Simulation summary

[HSE] Ba3SiO (space group Pnma), neutral Si vacancy, 40-atom cell, from the pure elements (remark: doubtful: it includes the strain energy of another functional's geometry): defect formation enthalpy ΔH_f = 2.5 eV
[HSE12s] Ta2Y2C3 (space group C2/m), (001) facet, 10.9 Å film (remark: doubtful: it includes the strain energy of another functional's geometry): surface formation energy = 2.0 J/m^2
[GGA-PBEsol] rocksalt calcium oxide (space group Fm-3m): calculated bandgap = 3.5 eV [experimental value: optical gap = 6.9 eV (at an unstated temperature)]
[r²SCAN] Ta4CoSi (space group I422): volume per atom = 16 Å3/atom
[r²SCAN] chalcopyrite CdSnP2 (space group I-42d), Bi substituting for P, 1 in 16: substitution energy E_sub = 1.0 eV
[MS-B86bl] Tl2Cr2PbO8 (space group R-3m), Co substituting for Cr, 1 in 4 (remark: doubtful: it includes the strain energy of another functional's geometry): substitution energy E_sub = 5.4 eV
[GGA-PBEsol] Pd2Si (palladium silicide) (space group P31m), Rh replacing Pd (4-fold site), 1 in 18: substitution energy E_sub = -0.1 eV
[GGA-PBEsol] MgTe (magnesium telluride) (space group Cmc21): volume per atom = 33 Å3/atom [experimental value: MgTe (P63mc): volume = 32.42 Å³/atom (diffraction)]
[GGA-PBEsol] Ba2MgP2 (space group Cmc21), (100) surface, 4.4 Å film: IP = 2.5 eV
[HSE06+D3(BJ)] VSn2S5Se (space group Cm) (remark: doubtful: it includes the strain energy of another functional's geometry): formation energy = -0.6 eV per atom
[PET-OMat-S (machine-learned potential)] Mo4WNb3 (space group P4/mmm): bulk modulus = 227 GPa
[HSE] monoclinic zirconia (space group P21/c), Ru replacing Zr, 6.25% Ru: calculated widest DOS gap near the Fermi level E_F = 2.331 eV, calculated electronic gap between occupied and empty levels = 2.331 eV, net magnetic moment of the simulation cell (spin only) = 2 μB, largest local magnetic moment (spin contribution) = 1.296 μB [experimental value: undoped ZrO2 (P21/c): band gap = 5.5 eV]
[PBEsol+DMFT] NiFe3 (space group P2/m): max. long-lived d moment (PM state) = 2.045 μB, largest unscreened (instantaneous) d-shell local moment = 2.488 μB
[rev-vdW-DF2] Mo2VTiN4 (space group P-6m2): average DOS within approximately ±0.4 eV of the Fermi level = 0.408 states/eV per atom
[r²SCAN] Sc2AgGa2 (space group P4/mbm), neutral Sc vacancy, 30-atom cell, from the pure elements: defect formation enthalpy ΔH_f = 3.1 eV
[LDA] orthorhombic copper germanate: magnetic moment = 0.1 Bohr magnetons per atom